Crystal  Symmetry  Case  Theory  Remark  Volume [Å³ per atom]  experiment
VTiRh6  P4/mmm  -  HSE06  -  13  -
Cu5Ag  No. 216  -  WC  -  13  -
InGaAl4N3P3  No. 8  uniaxial strain ε = +3% along [100]  r2SCAN+D4  -  16  -
Sc3AsS2  No. 12  -  HSE06  -  18  -
Cd3ZnS2Te2  No. 160  -  r2SCAN+rVV10  -  28  -
trivanadium silicide  No. 123  -  PET-OMat-S (machine-learned potential)  -  13  V3Si (Pm-3n): volume = 13.03 Å³/atom (diffraction)
Ti2Sn3S10  No. 164  -  r2SCAN+D3(BJ)  -  22  -
La4Ga2Al  No. 166  -  r2SCAN  -  30  -
HfCoGe2Si2  No. 160  -  HSE06  -  16  -
Ga2PAs  No. 156  under biaxial strain of -0.5% in the (0001) plane  SevenNet-0 (machine-learned potential)  -  22  -
AuCuHgSnS4  I-4  -  HISS+SOC  -  22  -
SnGe4Se4Te  No. 160  under biaxial strain of -1.5% in the (0001) plane  r2SCAN  -  26  -
VWSi2C4  No. 156  -  HSE06  -  11  -
RbBi2  No. 227  -  LDA  -  35  -
fct CoPt  -  -  MACE-MPA-0 (machine-learned potential)  -  14  volume = 13.34 Å³/atom (diffraction)
Ag2Ga2SSe3  No. 5  -  optPBE-vdW  -  25  -
Ca2PdPtGa4Sn2  No. 38  -  mBEEF  -  21  -
CaRhP  No. 109  -  r2SCAN  -  19  -
cubic antiperovskite Mn3AgN  -  -  PBEsol  not the ground state  11  volume = 12.99 Å³/atom (diffraction)
LuAuTe2  No. 166  -  PET-OMat-S (machine-learned potential)  -  36  -
PtNi2Si  No. 140  -  MACE-MPA-0 (machine-learned potential)  -  12  -
Pb3Se2Te  No. 15  -  LDA  -  30  -
Nb4V2C3  P31m  -  HSE06  -  13  -
TiPtAl  P63/mmc  -1.2% uniaxial strain along [11-20]  PET-MAD-S 1.6 (machine-learned potential)  -  15  -
HgZn3SeTe3  No. 160  at a pressure of 1 GPa  Stillinger-Weber (force field)  -  28  -
GeSbO2I  No. 107  -  HSE06  -  19  -
MgZnO2  P-3m1  +1% uniaxial strain along [0001]  rigid-ion Morse (force field)  -  9  -
Al6As5Sb  No. 25  -  PET-OMat-S+D3(BJ) (machine-learned potential)  -  24  -
Mo4Cu3Pt  Fmm2  -  SevenNet-l3i5 (machine-learned potential)  -  14  -
Ti6PtAg  No. 200  -  optB88-vdW  -  16  -
4H-zinc sulphide  No. 186  uniaxial strain ε = -1% along [11-20]  PET-MAD-S 1.6 (machine-learned potential)  -  20  unstrained ZnS (4-layer polytype, P63mc): volume = 19.81 Å³/atom (diffraction)
ScSn2  Cmcm  -  PET-OMAD-S (machine-learned potential)  -  23  -